Simulation summary

Calculations on tetragonal Ta2In in I4/mmm with HSE06 (remark: without LO-TO splitting) yield an ω_max(Γ) of 186 cm-1.

With r2SCAN-L, we obtain for Hf2InN in R3m a volume per atom of 16.8 Å³ per atom.

With r2SCAN, we obtain for Ta4Nb2C3 in P31m a DOS within ~0.2 eV of E_F of 0.249 states/eV per atom.

With PBEsol, we obtain for monoclinic Ag3AsS2Te2 in C2 (remark: doubtful) an effective mass of electrons of 0.33 m₀.

Experimentally, Cu3Al (phase not stated) has a formation enthalpy of -16.8 kcal/mol (298 K). With PBEsol, we obtain for orthorhombic Cu3Al in Pmm2 a ΔH_f of -0.16 eV atom⁻¹.

With MACE-MPA-0 (machine-learned potential), we obtain for cubic TiCo2In in Fm-3m a volume per atom of 14.0 Å³ per atom.

With vdW-DF-cx, we obtain for Zr2PdN in P63/mmc (remark: doubtful: it includes the strain energy of another functional's geometry) a ΔH_f of -1.30 eV atom⁻¹.

As measured, CaBe2N2 (I4/mcm) has a volume of 10.64 Å³/atom (diffraction). With PBEsol, we obtain for tetragonal CaBe2N2 in I4/mcm a volume per atom of 10.3 Å³ per atom.

With HSE06, we obtain for tetragonal Mg3Zr4Al in P4/mmm a volume per atom of 21.0 Å³ per atom.

Calculations on Nb3Cu in Cmmm with r2SCAN+rVV10 yield a DOS within ~0.2 eV of E_F of 0.795 states/eV per atom and an average Fermi velocity of 4.373 10⁵ m/s.

Calculations on orthorhombic ordered Ga0.75Al0.25P in Amm2 (same cell size and shape as Ga3AlAs4) with rVV10 yield a computed E_gap of 0.93 eV.

With r2SCAN, we obtain for monoclinic ordered Cd0.25Mg0.75S0.5Te0.5 in Pm (+1.5% biaxial strain parallel to (001), zero out-of-plane strain) (remark: without LO-TO splitting) an ω_max(Γ) of 338 cm-1.

With PBEsol, we obtain for monoclinic ordered PbSe0.2Te0.8 in C2/m a computed direct band gap of 0.555 eV.

Measurements on TiC (Fm-3m) find a volume of 10.13 Å³/atom (diffraction). Calculations on rock-salt titanium(IV) carbide with PET-MAD-S 1.6 (machine-learned potential) yield a volume per atom of 10.3 Å³ per atom.

Calculations on rhombohedral Be3ZnS2Se2 in R3m with PBEsol yield a θ_D from elastic constants of 452.2 K.

With r2SCAN, we obtain for TiTa2W in C2 a DOS within ~0.4 eV of E_F of 1.042 states/eV per atom, a max. Γ phonon freq. (computed cell) of 255.9 cm-1 and a TiW3–TiTa3 mixing energy (Immm endmembers as reference) of -41.60 meV atom⁻¹.

With DSH, we obtain for wolframite-type zinc tungsten oxide a computed direct band gap of 5.441 eV.

With PBEsol, we obtain for AlB2N3 in Cmc21 (at 4 GPa) a computed E_gap of 3.98 eV.

Calculations on SbN in C2/m with LDA yield a computed E_gap of 1.17 eV.

With PET-OMAD-S+D3(BJ) (machine-learned potential), we obtain for cubic Cs2LiAlCl6 in Fm-3m ((111) in-plane biaxial strain of +1.5%) (remark: without LO-TO splitting) an ω_max(Γ) of 341 cm-1.

With rVV10, we obtain for tetragonal CaMgZn2In in I-4m2 a computed E_gap of 0.00 eV.

With r2SCAN, we obtain for cubic HfIrAl in F-43m a density ρ of 11.39 g/cm^3, a mean distance to the closest neighbouring atom of 2.661 angstrom, a unit cell dimension a of 6.145 angstrom and an avg. NN distance at the Al site (4 neighbors) of 2.661 angstrom.

Calculations on hexagonal nickel monoboride (NiB) in P63/mmc with HISS yield a DOS within ~0.2 eV of E_F of 0.283 states/eV per atom and an average Fermi velocity of 7.279 10⁵ m/s.

Calculations on rhombohedral silver orthoarsenate (Ag3AsO4) in R3c with r2SCAN yield a lowest q = 0 optical phonon frequency ν_opt (minus sign if imaginary) of 29.14 cm-1.